First-principles data

Formula	Space group	Case	Theory	Remark	Result	experiment
YPt₃P	I4mm	-	PBEsol	-	elastic stiffness c33 327.4 GPa; elastic stiffness c44 70.68 GPa; ħω_p (directional average) 3.885 eV; bare in-plane plasma frequency ωp,ab 3.919 eV; Drude ħω_p (c-axis component) 3.815 eV; direction-averaged ρλ 17.64 10⁻¹⁶ Ω m²	-
InSb	-	+1% biaxial strain parallel to (001)	PET-OMAD-S+D3(BJ) (machine-learned potential)	-	mean atomic volume 33.7 A^3/atom	unstrained InSb (F-43m): volume = 33.98 Å³/atom (diffraction)
SrAu₂AgAl₂	P3̄m1	-	PBEsol	-	K0 75 GPa	-
CoPd₂Si₆	P3̄m1	-	HSE06	-	calculated energy band gap 0.00 eV	-
Zr₃Si₃N₈	R3̄m	-	MACE-MPA-0 (machine-learned potential)	without LO-TO splitting	maximum zone-center phonon frequency (no LO-TO splitting) 686 cm⁻¹	-
NbS	Pm3̄m	-	PBEsol	-	average DOS within approximately ±0.2 eV of the Fermi level 0.498 states/eV per atom	-
YSi₂	P6/mmm	uniaxial strain ∥ [11̄00]: +2.4%	LDA	doubtful	strain-induced change in total energy -3.892 meV per atom	-
Na₃HgF₆	R3	under an applied pressure of 16 GPa	HSE06	doubtful: a missing or small moment may come from starting with too little spin, or none	calculated energy band gap 0.00 eV	-
ordered SiS₀.₅Se₁.₅	C2	-	r²SCAN	without LO-TO splitting	maximum zone-center phonon frequency (no LO-TO splitting) 503 cm⁻¹	-
BaRuPb₂O₆	R3̄	-	SevenNet-l3i5 (machine-learned potential)	-	lowest zone-centre optic mode frequency (negative when imaginary) 68.56 cm⁻¹	-
Ta₄Zr₂C₃	P3m1	-	PET-OMAD-S (machine-learned potential)	-	enthalpy of formation -0.64 eV/atom	-
Ru₃Al	Fm3̄m	in the Fe₃Al lattice	revTPSS	-	average DOS within approximately ±0.2 eV of the Fermi level 0.943 states/eV per atom; average vF 2.267 10⁵ m/s	-
PtSe	R3m	-	HSE06	without LO-TO splitting	maximum zone-center phonon frequency (no LO-TO splitting) 242 cm⁻¹	-
FrLuTe2	P63/mmc	-	PBEsol	-	mean atomic volume 37.3 A^3/atom	-
Cs₄AuI₂Cl	P2/m	-	PBEsol	-	lowest zone-centre optic mode frequency (negative when imaginary) 20.09 cm⁻¹; ε∞ (isotropic average) 3.049; directionally averaged long-wavelength refractive index 1.746	-
CsRb₂InBr₄	P2/m	-	r²SCAN+rVV10	-	enthalpy of formation -1.81 eV/atom	-
Ba₄BiAsO₈	Cmmm	-	GW (G0W0 from r²SCAN)	-	calculated direct gap Eg,dir 3.379 eV	-
AuGaSe2	I-42d	-	vdW-DF3-opt2	-	enthalpy of formation -0.27 eV/atom	-
In₃SeS	P2/m	-	SevenNet-0 (machine-learned potential)	-	mean atomic volume 27.3 A^3/atom	-
TiCr2	Fd-3m	+3% biaxial strain in the (001) plane	r²SCAN	-	average DOS within approximately ±0.2 eV of the Fermi level 0.517 states/eV per atom; strain-induced change in total energy 19.52 meV per atom; average in-plane stress (tensile positive) 7.410 GPa	-
Y₂ZrScSn₄	Cm	-	PET-MAD-S 1.6 (machine-learned potential)	-	mean atomic volume 25.5 A^3/atom	-
GaAl₂N₃	Immm	-0.75% biaxial strain parallel to (010)	evGW0@r²SCAN	-	calculated direct gap Eg,dir 4.870 eV	GaAl2N3 (alloy, P63mc): band gap = 4.87 eV (film, optical transmittance and reflectance)
Ti₃Zn₂Ge	P4/mmm	-	PET-OMat-S (machine-learned potential)	-	enthalpy of formation -0.28 eV/atom	-
t-HfO₂	-	-1.2% biaxial strain parallel to (100)	PBEsol	-	ε∞ (isotropic average) 5.207; directionally averaged long-wavelength refractive index 2.282	unstrained HfO2 (phase not stated): electronic permittivity = 4 (refractive index squared), refractive index = 2.08 (at 600 nm, 298 K)
ordered Mg₀.₅Zn₀.₅S₀.₂₅Se₀.₇₅	P3m1	-	HSE06	-	mean atomic volume 23.9 A^3/atom	-
Sr3Ca3Pt3Ag2Au	C2	+2.4% biaxial strain in the (100) plane	PET-OMat-S (machine-learned potential)	-	strain-induced change in total energy 7.894 meV per atom; average in-plane stress (tensile positive) 1.875 GPa	-
W2IrPt	I4/mmm	-	vdW-DF-cx	-	mean atomic volume 14.9 A^3/atom	-
wurtzite-kesterite Ag₂ZnSiS₄	-	uniaxial strain ∥ [001]: -2%	r²SCAN+D3(BJ)	-	mean atomic volume 20.4 A^3/atom	-
Sr₄O₃	P4̄3m	-	PBEsol	doubtful: two programs disagree under PBEsol	highest zone-center phonon frequency of the computed cell 358.1 cm⁻¹	-
Cd₂YAsO₆	R3	-	vdW-DF-cx	-	enthalpy of formation -1.99 eV/atom	-
CrO	P4₂/mmc	-	rev-vdW-DF2	not the ground state	average DOS within approximately ±0.2 eV of the Fermi level 0.612 states/eV per atom; average vF 2.664 10⁵ m/s; degree of spin polarisation around EF 46.34 %; highest spin moment of any atom 2.935 μB	-
LaO	Fddd	-	HSE06	doubtful: the average over energy may be far from the value at the Fermi level itself, and can even change the other way	average DOS within approximately ±0.4 eV of the Fermi level 0.271 states/eV per atom	-